Computed values

- zinc-blende GaAs (space group F-43m), -0.8% biaxial strain in the (001) plane: GFN1-xTB (tight binding) volume 23.9 Å³/atom; vs observed: unstrained GaAs (F-43m): volume 22.59 Å³/atom (diffraction)
- potassium tetrafluoroargentate(II) (K₂AgF₄) (space group C2/m, monoclinic): GGA-PBE (remark: doubtful) density of states within about 0.4 eV of the Fermi energy 0.411 states/eV per atom
- TaNbS₅ (space group Imma, orthorhombic), at 0.5 GPa: GGA-PBE volume 24.7 Å³/atom
- Zn4SSe3 (space group P4/mmm): PBE+SOC (remark: doubtful) density of states within about 0.2 eV of the Fermi energy 0.179 states/eV per atom
- ordered Sc₀.₅Al₀.₅N (space group P3m1, trigonal): GGA-PBEsol crystal density 3.382 g/cm³, average nearest-neighbour interatomic distance 1.948 Å, a-axis length 3.312 Å, lattice parameter c 15.50 Å, average distance from the Sc site to its 4 nearest neighbors 2.050 Å
- HgZnTe2 (space group P63mc): Stillinger-Weber (force field) volume 30.9 Å³/atom
- MgLaLuSe₄ (space group I4mm, tetragonal): MACE-MPA-0 (machine-learned potential) (remark: without LO-TO splitting) highest-frequency Γ mode without LO–TO splitting 382 cm-1
- HfNbO₄ (space group R3̄m, rhombohedral), ε_[0001] = +2.4%, uniaxial: GGA-PBE volume 10.7 Å³/atom
- MoTe2, sheet: GGA-PBEsol a-axis length 3.491 Å, average nearest-neighbour interatomic distance 2.706 Å, distance between the outermost atomic planes 3.612 Å
- Au₃AgSn₄ (space group R3, rhombohedral): PET-OMAD-S (machine-learned potential) C44 21.15 GPa, Poisson's ratio (Hill) 0.385, longitudinal wave velocity of the polycrystalline aggregate 3.057 km s⁻¹, transverse elastic wave velocity in the polycrystal 1.324 km s⁻¹, Debye temperature (elastic) 161.1 K
- CoIr2Si6 (space group Immm): GGA-PBE crystal density 7.674 g/cm³, average nearest-neighbour interatomic distance 2.364 Å, a-axis length 3.901 Å, cell parameter along the b axis 5.766 Å, lattice parameter c 11.77 Å, average distance from the Ir site to its 8 nearest neighbors 2.480 Å
- manganese(IV) oxide (MnO₂) (space group P4₂nm, tetragonal), (001) in-plane biaxial strain of -2%: GGA-PBE (remark: doubtful) energy difference ΔE with respect to the unstrained lattice 9.434 meV atom⁻¹
- ordered W₀.₅Mo₀.₅S₁.₅Se₀.₅ (space group Cm, monoclinic), (100) in-plane biaxial strain of -1.5%: HSE06@PBE calculated lowest direct band-gap energy E_dir 1.772 eV
- Ru₂CoPdSi₈ (space group R3m, rhombohedral), at 6 GPa: GGA-PBE density of states within about 0.4 eV of the Fermi energy 0.345 states/eV per atom
- ordered CdS₀.₅Te₀.₅ (space group P3m1, trigonal), (0001) in-plane biaxial strain of +1%: PET-OMat-S (machine-learned potential) (remark: without LO-TO splitting) highest-frequency Γ mode without LO–TO splitting 239 cm-1
- Cd₂HgS₂Se (space group P3m1, trigonal), (0001) in-plane biaxial strain of +1.6%: GGA-PBE minimum optical phonon frequency ω_min at the Γ point (imaginary modes negative) 26.48 cm-1
- Sr₂TiNbO₆ (space group I4/m, tetragonal), (001) in-plane biaxial strain of +2%: GGA-PBE density of states within about 0.2 eV of the Fermi energy 0.229 states/eV per atom, energy difference ΔE with respect to the unstrained lattice 9.118 meV atom⁻¹, mean in-plane stress σ∥ (positive = tensile) 5.815 GPa
- GaAl₂As₃ (space group P3m1, trigonal), ε_[11̄00] = -0.8%, uniaxial: MS2 (remark: doubtful) electron effective mass 0.11 m_e
- K2LiFeF6 (space group P-3m1): r²SCAN calculated band-gap energy 2.59 eV
- SrPbSiGeO₆ (space group Pmmm, orthorhombic): GGA-PBEsol a-axis length 3.766 Å, cell parameter along the b axis 5.289 Å, lattice parameter c 5.300 Å, crystal density 7.731 g/cm³, average nearest-neighbour interatomic distance 2.000 Å, shortest bond length from O to its first coordination sphere 1.815 Å
- W₁₀RuNi₄ (space group P4₂/mnm, tetragonal): GGA-PBE a-axis length 9.380 Å, lattice parameter c 4.954 Å
- L12 YPd₃ (space group Pm3̄m, cubic): DFT-LDA heat of formation -0.89 eV/atom; vs observed: formation enthalpy -316 kJ/mol (direct synthesis calorimetry)
- ordered Ba₀.₅Sr₀.₅ZrO₃ (space group Fm3̄m, cubic): GGA-PBE volume 14.8 Å³/atom
- In₂B₃N₅ (space group Imm2, orthorhombic): GGA-PBEsol volume 8.9 Å³/atom
- Ga₄As₂N₃Sb₃ (space group Cm, monoclinic): rSCAN (remark: doubtful: it includes the strain energy of another functional's geometry) heat of formation 0.07 eV/atom
- ordered SiS₀.₂₅Se₁.₇₅ (space group C2, monoclinic): r²SCAN calculated lowest direct band-gap energy E_dir 2.951 eV
- LiMnGaF6 (space group P321): PBE+U volume 11.9 Å³/atom
- GeHfO₄ (space group Cmmm, orthorhombic): HSEsol calculated band-gap energy 3.25 eV
- gamma-cobalt(II) metavanadate: r²SCAN maximum atom-resolved spin moment 2.660 μB; vs observed: CoV2O6 (C2/m): ordered moment 4.77 μB (for Co, including a large orbital part, at 4 K, by neutron diffraction, on a powder)
- CoCu (space group Imma): GGA-PBEsol heat of formation 0.16 eV/atom
- C15 ScAl2 (space group Fd-3m): CHGNet 0.3.0 (machine-learned potential) bulk elastic modulus 71 GPa
- CdZrN₂ (space group R3̄m, rhombohedral): GGA-PBE minimum optical phonon frequency ω_min at the Γ point (imaginary modes negative) 66.16 cm-1